Simulation summary

formula	space group	case	functional	volume [Å³ per atom]	measured
Ga2 N1 P1	P-4m2	under uniaxial strain of -3.6% in the [100] direction	optB88-vdW	15.6	-
D022 VAl3	I4/mmm	-	PBEsol	14.4	-
LuGa3	Pm-3m	-	PBEsol	17.8	volume 18.11 Å³/atom (diffraction)
Al2 Ba1 O6 Ti1	R32	-	r2SCAN+D3(BJ)-ATM	10.7	-
Al1 Pb1	C2/m	-	PBEsol	23.9	-
Ag1 Ge1 Li2	R-3m	under 1.5 GPa	PET-OMAD-S (machine-learned potential)	14.5	Ag1 Ge1 Li2 (R-3m) at ambient pressure: volume 15.20 Å³/atom (150 K, diffraction)
Ag1 Cu1 Ti2	P4mm	-	PET-OMat-S (machine-learned potential)	15.7	-
Ge5C7	Cm	-1.5% biaxial strain in the (010) plane	r²SCAN	12.0	-